- rock-salt SrTe (Fm-3m): PET-MAD-S 1.6+D3(BJ) (machine-learned potential) cell volume per atom 36.7 A^3/atom
- AlB2-type titanium diboride (P6/mmm), -1.5% equibiaxial strain in (0001): DFT (r2SCAN) cell volume per atom 8.3 A^3/atom [experiment: unstrained TiB2 (P6/mmm): volume = 8.55 Å³/atom (diffraction)]
- PtCu3 (P-6m2): DFT-PBEsol (remark: doubtful) phonon-induced electrical resistivity parallel to the basal plane at 300 K 2.920 μΩ·cm, phonon-limited resistivity along the c axis at 300 K 4.029 μΩ·cm, electron-phonon coupling strength λ 0.157, average distance an electron travels between collisions at 300 K 25.97 nm [experiment: PtCu3 (Fm-3m): resistivity = 1.8 μΩ cm (298 K, disordered, phonon part only); PtCu3 (disordered fcc (A1), Fm-3m): resistivity = 1.8 μΩ cm (298 K, phonon part only, residual resistivity subtracted)]
- WMoAgAl5 (P4/mmm): PET-OMat-S (machine-learned potential) (remark: without LO-TO splitting) highest Γ-point phonon frequency 342 cm^-1
- TaWN (P3m1): DFT (r2SCAN) average DOS within approximately ±0.2 eV of the Fermi level 0.566 states/eV per atom, Fermi velocity averaged over the Fermi surface 6.417 10⁵ m/s, shear modulus (VRH average) 52.96 GPa, Young's modulus (Voigt–Reuss–Hill average) 150.5 GPa, elastic tensor component C11 411.0 GPa, elastic tensor component C12 220.6 GPa
- Mg2ZnO3 (I4/mmm), +0.75% biaxial strain in the (001) plane: PET-OMat-S (machine-learned potential) cell volume per atom 9.9 A^3/atom
- Hf2ZrC2N (P-3m1): PW91 average DOS within approximately ±0.2 eV of the Fermi level 0.167 states/eV per atom
- TiTaMoAl (P4mm): DFT-PBEsol cell volume per atom 16.1 A^3/atom
- TaW2Nb (F-43m), lattice fixed to that of TaW2Mo: DFT (r2SCAN) average DOS within approximately ±0.2 eV of the Fermi level 0.644 states/eV per atom, Fermi velocity averaged over the Fermi surface 7.289 10⁵ m/s, directionally averaged bare plasma frequency 8.191 eV, direction-averaged ρλ 6.331 10⁻¹⁶ Ω m²
- Rb2PtC2 (P-3m1): DFT (r2SCAN) computed min. direct gap 1.207 eV
- WMo (P21/m), lattice fixed to that of TiMo: DFT-PBEsol electron-phonon resistivity at 300 K 5.5 μΩ·cm
- MgInAlO4 (R3m): PET-OMat-S (machine-learned potential) elastic tensor component C44 70.33 GPa, Poisson's ratio (Voigt–Reuss–Hill average) 0.309, longitudinal acoustic velocity (polycrystalline average) 7.177 km/s, vt (polycrystal) 3.770 km/s, elastic Debye temperature θD 555.6 K